Calculated properties

HSE gives ScHgZnAl in F-43m (on the lattice of ScAgZnAl) (remark: without LO-TO splitting) a highest zone-center phonon of 226 cm-1.
SevenNet-l3i5+D3(BJ) (machine-learned potential) gives Ba4PBiO in I4mm (strained +2.25% in shear between [100] and [001]) (remark: without LO-TO splitting) a highest zone-center phonon of 259 cm-1.
r²SCAN gives ordered Zn0.25Cd0.75Te in R3m (remark: without LO-TO splitting) a highest zone-center phonon of 181 cm-1.
MACE-MPA-0 (machine-learned potential) gives CaLa2SnO6 in R3 (remark: without LO-TO splitting) a highest zone-center phonon of 566 cm-1.
GGA-PBEsol gives MgSeO4 in I-4 ((001) biaxial strain, ε = -0.75%) (remark: without LO-TO splitting) a highest zone-center phonon of 885 cm-1.
r2SCAN+D3(BJ) gives In3GaSe2S2 in R3m (remark: without LO-TO splitting) a highest zone-center phonon of 292 cm-1.
r²SCAN predicts that BiSeO in I4/mmm (remark: without LO-TO splitting) has a highest zone-center phonon of 399 cm-1.
GFN1-xTB (tight binding) gives In2Al2P3As in R3m ((0001) in-plane biaxial strain of +3%, no out-of-plane cell relaxation) (remark: without LO-TO splitting) a highest zone-center phonon of 365 cm-1.
LDA predicts that CdO in R3m (+2% strain applied along the [0001] axis) (remark: without LO-TO splitting) has a highest zone-center phonon of 474 cm-1. As measured, unstrained CdO (rocksalt, Fm-3m) has a highest zone-centre phonon of 262 cm⁻¹ (infrared measurements).
HSE gives Mn2PdGe in P4/mmm (remark: without LO-TO splitting) a highest zone-center phonon of 230 cm-1.
r²SCAN gives Pb7Sn3 in C2/m (remark: without LO-TO splitting) a highest zone-center phonon of 74 cm-1.
r²SCAN predicts that Ga3AlP2As2 in Pmm2 (remark: without LO-TO splitting) has a highest zone-center phonon of 428 cm-1.
GGA-PBEsol predicts that HfNiGe in P63mc (remark: without LO-TO splitting) has a highest zone-center phonon of 263 cm-1.
PET-MAD-S 1.6 (machine-learned potential) gives In3AlPSb3 in P3m1 (remark: without LO-TO splitting) a highest zone-center phonon of 343 cm-1.
HSE predicts that CaSiSeO6 in P312 (at the lattice parameters of CaGeSeO6) (remark: without LO-TO splitting) has a highest zone-center phonon of 777 cm-1.
GGA-PBEsol predicts that La2CdSi in Fm-3m (remark: without LO-TO splitting) has a highest zone-center phonon of 187 cm-1.